Simulation summary

ytterbium(II) fluoride (space group P-62m)
functional: the Hubbard-I limit (on PBEsol, with multiplets scaled to measurement)
valency of the f-element ion within the Hubbard-I approximation: 2